Simulation summary

crystal, symmetry, functional, result, experiment
BiAgP2Se6, R-3, vdW-DF2, ΔE_f -0.15 eV atom⁻¹, -
K2NiF4-type distrontium ruthenate, -, LDA, shear modulus (isotropic average) 73.9 GPa; aggregate Young's modulus 193 GPa; isotropic Poisson's ratio 0.308; C11 291 GPa; C12 160 GPa; C13 82.2 GPa, "shear modulus = 66.79 GPa (single crystal, 295 K), C11 = 232 GPa (single crystal, 300 K, resonant ultrasound spectroscopy), C12 = 106 GPa (single crystal, 300 K, resonant ultrasound spectroscopy), C13 = 71 GPa (300 K, resonant ultrasound spectroscopy)"